Computed values

DFT-r2SCAN run on zinc tin nitride (ZnSnN2) [R3m], +2% biaxial strain in the (0001) plane, other dimensions held finished: average nearest-neighbour interatomic distance = 2.062 angstrom, shortest center-to-vertex distance in the Zn coordination polyhedron = 2.069 angstrom, longest Zn–X distance (X = first-shell neighbor) = 2.127 angstrom
HSE06@PBE run on anatase-type ZrO2 [I41/amd] finished: theoretical band gap E_g = 5.89 eV [measured: ZrO2 (phase not stated): band gap = 5.8 eV (gate oxide)]
MACE-MPA-0 (machine-learned potential) run on YGa2 [P6/mmm] finished: cell volume per atom = 21.2 Å^3/atom [measured: volume = 21.10 Å³/atom (diffraction)]
DFT-PBE run on wolframite-type ScTaO4 [P2/c] finished: cell volume per atom = 11.9 Å^3/atom
DFT-PBEsol run on TaSbO5 [Pm], -1.5% biaxial strain in the (001) plane finished: lowest zone-center optical phonon frequency (negative if imaginary) = 77.56 1/cm, average electronic part of the relative permittivity = 4.536, directionally averaged long-wavelength refractive index = 2.130
DFT-PBE run on TiYAl2O6 [R32] finished: N(E) within ~0.2 eV of E_F = 0.272 states/eV per atom, spin polarisation in the vicinity of the Fermi level = 100 %, maximum atom-resolved spin moment = 0.833 μB
PET-MAD-S 1.6 (machine-learned potential) run on ReO3-type tungsten trioxide, -3% uniaxial strain along [111] finished: strain energy = 6.876 meV per atom, uniaxial stress (tension positive) = -5.238 GPa
DFT-PBEsol run on rubidium tungstate (Rb2WO4) [C2/m], +2.25% biaxial strain in the (001) plane finished: longest O–X distance (X = first-shell neighbor) = 1.785 angstrom, ε_⊥ (normal to the (001) plane) = -1.054 %